TaIr5 (P2/m)
functional: r²SCAN
volume: 15 Å³/atom

antiperovskite Ti3InN
functional: SCAN
volume: 15 Å³/atom

2H-MoTe2 (P6_3/mmc), under uniaxial strain of -0.5% in the [1-100] direction
functional: LDA
volume: 24 Å³/atom
experiment: unstrained MoTe2 (P63/mmc): volume = 24.96 Å³/atom (diffraction)

La2AuZn3 (Pmm2)
functional: GGA-PBEsol
volume: 22 Å³/atom